First-principles data

NaGeI<sub>3</sub> (P2<sub>1</sub>/m, no. 11); GGA-PBEsol (remark: doubtful: it relaxed to a cell whose proportions differ from the given one's by over 8%); volume: 36.1 Å³/atom
IrNi3Si4 (Pm); PET-OMat-S (machine-learned potential); volume: 12.8 Å³/atom
InGa<sub>3</sub>Al<sub>2</sub>N<sub>6</sub> (P3m1, no. 156), (11-20) plane strained biaxially by +1%; HSE06@PBE; theoretical band gap: 2.06 eV
wurtzite GaN (P63mc); r2SCAN+D4; lowest optical phonon at the zone centre (negative if imaginary): 142.5 cm⁻¹; mean electronic relative permittivity: 5.380; long-wavelength refractive index (mean over directions): 2.319; birefringence (extraordinary less ordinary index): 0.034; vs observed: electronic permittivity = 5.47, refractive index = 2.3 (wurtzite, 300 K)
GaAlAs<sub>2</sub> (P3m1, no. 156); PET-OMAD-S (machine-learned potential); volume: 22.8 Å³/atom
MgLa2TiO6 (P21/c), -1.6% uniaxial strain along [100]; GGA-PBEsol; lattice constant a: 5.436 Å; lattice constant b: 5.605 Å; lattice constant c: 9.551 Å; density: 6.183 g/cm³; mean distance to the nearest neighbour: 2.048 Å; shortest distance from La to its first shell of neighbours: 2.373 Å; vs observed: MgLa2TiO6 (P21/c): a = 5.564 Å (powder XRD, on the paper's own axes)
WMo<sub>3</sub>Se<sub>8</sub> (Pmm2, no. 25), (010) plane strained biaxially by -2.4%; GFN1-xTB (tight binding) (remark: doubtful: it relaxed to a cell whose proportions differ from the given one's by over 8%); energy relative to the unstrained cell: 12.20 meV/atom; mean in-plane stress, positive in tension: -4.283 GPa
BiTaC<sub>2</sub> (P6<sub>3</sub>mc, no. 186); PBE+D3(BJ); theoretical smallest direct gap: 1.225 eV
In<sub>3</sub>GaP<sub>4</sub> (Cm, no. 8); HSE06@PBE; theoretical band gap: 1.31 eV; vs observed: In0.75Ga0.25P (P63mc): band gap = 1.6 eV (nanostructure, 10 K, photoluminescence assigned to band-to-band emission)
galena (lead sulfide) (Fm-3m, no. 225); PET-OMAD-S (machine-learned potential); shear modulus (Hill average): 25.23 GPa; Young's modulus (Hill average): 65.36 GPa; elastic constant C11: 136.2 GPa; elastic constant C12: 11.69 GPa; elastic constant C44: 12.34 GPa; Poisson's ratio (Hill average): 0.295; vs observed: shear modulus = 32.6 GPa (galena, isotropic mean value for mineral), Young's modulus = 84 GPa (cubic, polycrystal, 293 K), C11 = 127 GPa (galena, single crystal, 298 K), C12 = 28.9 GPa (galena, 298 K), C44 = 23 GPa (300 K), Poisson's ratio = 0.27 (polycrystal, PECS sintered)
LiTaF<sub>3</sub> (P6<sub>3</sub>/mmc, no. 194); r²SCAN; density of states within about 0.2 eV of the Fermi level: 0.968 states/eV per atom
TiTaCo<sub>2</sub>Al<sub>8</sub> (Imm2, no. 44); PET-OMat-S (machine-learned potential) (remark: without LO-TO splitting); highest zone-center phonon frequency: 443 cm-1
Hf<sub>2</sub>ZrTiO<sub>8</sub> (Cmmm, no. 65), (010) plane strained biaxially by +2.4%; HSEsol; theoretical band gap: 4.08 eV
beta-tin silicon, -1.2% uniaxial deformation along [110]; GGA-PBE (remark: without LO-TO splitting); highest zone-center phonon frequency: 344 cm-1; vs observed: unstrained Si (diamond cubic, Fd-3m): highest zone-centre phonon = 520 cm⁻¹ (single crystal, micro-Raman)
magnesium arsenide (Pn-3m, no. 224), (001) plane strained biaxially by +1.6%; LDA (remark: without LO-TO splitting); highest zone-center phonon frequency: 368 cm-1
In<sub>5</sub>P<sub>4</sub>As (I-4m2, no. 119); SevenNet-0 (machine-learned potential); volume: 27.0 Å³/atom
Ba<sub>2</sub>ScTaO<sub>6</sub> (P4/mmm, no. 123); TPSS (remark: doubtful); hole mass (harmonic mean over directions): 1.614 m_e
CSi<sub>2</sub>O<sub>6</sub> (C222, no. 21); GGA-PBE; volume: 11.9 Å³/atom
InGaAl2S6 (Cm); HSE; theoretical band gap: 2.09 eV
orthorhombic MnNiGe (Pnma, no. 62), +1.2% uniaxial deformation along [010]; optB88-vdW; theoretical band gap: 0.00 eV
Mo<sub>2</sub>GeSi<sub>3</sub> (Amm2, no. 38); TPSS; density of states within about 0.2 eV of the Fermi level: 0.087 states/eV per atom
germanium dioxide (I-4m2, no. 119); PET-MAD-S 1.6 (machine-learned potential); volume: 17.0 Å³/atom; vs observed: GeO2 (P42/mnm): volume = 9.20 Å³/atom (diffraction)
Pd3As2Se2 (C2/m); MACE-MPA-0 (machine-learned potential); bulk modulus: 44 GPa
BaSr<sub>2</sub>Cl<sub>6</sub> (P-6, no. 174), (0001) biaxial strain, ε<sub>∥</sub> = -4.5%, ε<sub>⊥</sub> = 0; BLYP (remark: doubtful); hole mass (harmonic mean over directions): 1.234 m_e